Calculated properties

InGaSe<sub>3</sub> [Cm] | DFT-PBE | calculated bandgap 0.43 eV
HfSn<sub>2</sub>S<sub>5</sub>Se [P3m1] | PBE+D3(BJ) | ΔE<sub>f</sub> -0.89 eV/atom
SrMg<sub>2</sub>CO [P3m1] | PBE+D3 (remark: without LO-TO splitting) | top zone-centre optical mode 497 1/cm
MoCu<sub>2</sub>Al [P4/mmm] | MACE-MPA-0 (machine-learned potential) | bulk modulus B 179 GPa
LiRu<sub>2</sub>CuO<sub>6</sub> [R32] | AM05 | calculated bandgap 0.00 eV
ordered Mg<sub>0.5</sub>Zn<sub>0.5</sub>O [P4/mmm], +0.75% biaxial strain in the (001) plane | HSE06@PBE | calculated bandgap 3.39 eV; vs experiment: Mg0.5Zn0.5O (alloy, P63mc): band gap = 4.5 eV (film)
Ni<sub>3</sub>Sn<sub>2</sub>Bi<sub>2</sub> [Cm], at 6 GPa | DFT-PBE | volume per atom 19.0 Å³ per atom
epsilon-bismuth(III) oxide | DFT-PBEsol (remark: doubtful) | a 4.935 angstrom; vs experiment: a = 4.955, b = 12.73, c = 5.585 Å (293 K, diffraction, on the paper's own axes)
Pd<sub>2</sub>InSn [P4/mmm] | WC | mean Fermi velocity ⟨v<sub>F</sub>⟩ 8.305 10⁵ m/s
1T-HfSe2 [P-3m1], +3% biaxial strain in the (0001) plane | PBE+D3(BJ) (remark: doubtful) | hole eff. mass (directional harmonic avg.) 0.427 m_e
zincblende zinc sulphide [F-43m] | GW (G0W0 from PBEsol) | calculated minimum direct band gap 3.325 eV; vs experiment: band gap = 3.54 eV (sphalerite, 298 K)
CaCu5-type ThNi<sub>5</sub>, +1.5% biaxial strain in the (0001) plane | MACE-MPA-0 (machine-learned potential) | ΔE vs. the undeformed cell 5.409 meV per atom | average in-plane stress (tensile positive) 4.021 GPa
ZrMoN<sub>2</sub> [P-3m1] | DFT-PBE | ΔE<sub>f</sub> -0.83 eV/atom
Ba<sub>2</sub>SnTiO<sub>6</sub> [P4/mmm], +3% biaxial strain in the (001) plane | PET-OMat-S (machine-learned potential) (remark: without LO-TO splitting) | top zone-centre optical mode 691 1/cm
rhombohedral silver bismuth selenide | HSE06@PBE | calculated minimum direct band gap 1.264 eV
In<sub>2</sub>ZnF<sub>4</sub> [I4/mmm] | DFT (r2SCAN) | volumetric mass density 5.248 g/cm^3 | average distance from each atom to its closest neighbor 2.254 angstrom | a 4.061 angstrom | lattice parameter c 14.24 angstrom | Zn-site bond length averaged over the 6 nearest neighbours 2.017 angstrom
ordered GeS<sub>0.25</sub>Se<sub>0.75</sub> [Pm], -0.5% biaxial strain in the (001) plane | HSE06@PBE | calculated minimum direct band gap 1.503 eV
Ga<sub>4</sub>Sb<sub>3</sub>Bi [P-43m], +2.4% biaxial strain in the (001) plane | DFT-PBE | volumetric mass density 5.596 g/cm^3 | average distance from each atom to its closest neighbor 2.733 angstrom | distance from gallium to the closest atom in its first coordination shell 2.726 angstrom | first-shell Ga bond distance (max.) 2.781 angstrom | strain component in the direction normal to (001) -2.158 %
SnGe6Pb [Pm], +2% biaxial strain in the (100) plane, other dimensions held | GFN1-xTB (tight binding) | ΔE vs. the undeformed cell 8.878 meV per atom | average in-plane stress (tensile positive) 2.448 GPa
RuIr<sub>2</sub>Ni<sub>3</sub>Si<sub>3</sub> [Amm2] | DFT-PBE (remark: doubtful: it includes the strain energy of another functional's geometry) | ΔE<sub>f</sub> -0.52 eV/atom
manganese(II) sulfide [P4/nmm], at 2 GPa | MACE-MPA-0 (machine-learned potential) | relative enthalpy ΔH (vs. NiAs-type) -3.870 meV per atom
CoNi4Si10 [R-3m] | GFN1-xTB (tight binding) | wavenumber of the lowest-lying optical phonon at the Brillouin zone centre (negative if imaginary) -29.45 1/cm
rocksalt tin antimonide | DFT-PBE | volumetric mass density 6.739 g/cm^3 | average distance from each atom to its closest neighbor 3.094 angstrom | a 6.189 angstrom | Sb-site bond length averaged over the 6 nearest neighbours 3.094 angstrom; vs experiment: density = 6.94 g/cm³ (B1), a = 6.13 Å (NaCl type)
tetragonal thallium indium diselenide [I4/mcm] | DFT-PBEsol | calculated bandgap 0.39 eV; vs experiment: band gap = 1.22 eV (single crystal, 300 K, indirect)